First-principles data

| Crystal | Space group | Case | Method | Volume per atom [A^3/atom] | expt. |
|---|---|---|---|---|---|
| V4GaS8 | F-43m | -0.75% biaxial strain in the (001) plane | r2SCAN meta-GGA | 17.0 | unstrained V4GaS8 (F-43m): volume 17.34 Å³/atom (diffraction) |